DFT results

crystal  symmetry  system  method  remark  cell volume per atom [Å³ per atom]  measured
Fe2CoPb  F-43m  -  revTPSS  -  13.5  -
In2AlBAs4  Amm2, no. 38  at 1 GPa  optB88-vdW  -  23.3  -
Sc4BiSb3Se4  I4mm  -  N12  -  23.0  -
SrRhGa  P4/nmm  +1.5% biaxial strain in the (001) plane  HSE06  -  24.7  -
Nb3N2  R-3c, no. 167  -  rSCAN  -  12.4  -
TiSn2SSe5  P3m1, no. 156  -  rVV10  -  25.1  -
SeAs2O6F2  P-3, no. 147  -  SevenNet-l3i5+D3(BJ) (machine-learned potential)  -  14.7  -
Pd5Ge  R32, no. 155  -  PBEsol  -  14.5  -
ordered Cd0.75Hg0.25S0.5Te0.5  R3m, no. 160  -  PBEsol  -  29.3  -
SrCr2C2  I4/mmm, no. 139  +1% biaxial strain in the (001) plane  N12  -  13.7  -
Hf2GaC  R3m, no. 160  -  mBEEF  -  15.9  -
InCu2Sn4  R-3m, no. 166  +2% biaxial strain in the (11-20) plane  r2SCAN+SOC  -  23.4  -
MoRh6Ga  P4/mmm, no. 123  -  HSE06  -  13.7  -
Ti2V3Ni  R-3m, no. 166  -  AM05  -  13.8  -
Fe4PdPt3  C222  -  r²SCAN  -  13.9  -
Y2TiNbSi2  P-4m2  -  PET-OMat-S (machine-learned potential)  -  20.7  -
PSCl  P3m1, no. 156  -  PET-MAD-S 1.6+D3(BJ) (machine-learned potential)  -  20.4  -
K4AuBr2Cl  P2/m, no. 10  -  r²SCAN  -  35.1  -
rock-salt scandium(III) nitride  Fm-3m, no. 225  -  PBEsol  -  11.2  volume = 11.39 Å³/atom (diffraction)
ordered Cs0.4Li0.6At  C2/m, no. 12  -  PET-MAD-S 1.6 (machine-learned potential)  doubtful: it relaxed to a cell whose proportions differ from the given one's by over 8%  44.4  -
ordered Hg0.8Zn0.2S0.6Se0.4  R3m, no. 160  -  r2SCAN+SOC  -  25.8  -
InMnVF6  P312, no. 149  -  LDA  -  14.8  -
ZnYSn2  I4/mmm, no. 139  -  HSE06  -  23.3  -
γ-indium(II) selenide  R3m, no. 160  -3% uniaxial strain along [1-100]  LDA  -  27.5  -